Sn3C2 (R3m, rhombohedral) / r2SCAN+rVV10 / density of states within about 0.2 eV of the Fermi level: 0.183 states/eV per atom
GeWO5 (Pmma, orthorhombic), uniaxial strain ∥ [100]: +0.5% / PBE / longest distance from Ge to its first shell of neighbours: 2.003 Å / mean transverse strain: -0.147 %
LaFeO3 (P3m1, trigonal) / PW91+U / hole mass (harmonic mean over directions): 1.644 m_e / largest spin moment on one atom: 4.248 μB [measured: LaFeO3 (Pnma): ordered moment 3.77 μB (powder, for Fe, time-of-flight neutron diffraction)]
YSc2N3 (I4/mmm, tetragonal), -2.25% isotropic strain within the (110) plane / PBEsol / lattice constant a: 3.254 Å / lattice constant c: 13.47 Å / density: 5.145 g/cm³ / mean distance to the nearest neighbour: 2.169 Å / shortest distance from N to its first shell of neighbours: 2.123 Å / longest distance from N to its first shell of neighbours: 2.340 Å
LaZrBr2 (R3m, rhombohedral), under biaxial strain of +1% in the (0001) plane, other dimensions fixed / LDA (remark: doubtful: the average over energy may be far from the value at the Fermi level itself, and can even change the other way) / density of states within about 0.2 eV of the Fermi level: 1.135 states/eV per atom
Al5N2P2As (Cm, monoclinic) / MACE-MPA-0 (machine-learned potential) / volume: 16.3 Å³/atom
zinc-blende CdS / HSE03 / calculated band gap: 1.87 eV [measured: band gap 2.4 eV (zincblende, 300 K, direct)]
La3YO6 (R-3, rhombohedral), -3% isotropic strain within the (0001) plane / MACE-MPA-0 (machine-learned potential) / energy relative to the unstrained cell: 14.95 meV/atom / mean in-plane stress, positive in tension: -4.561 GPa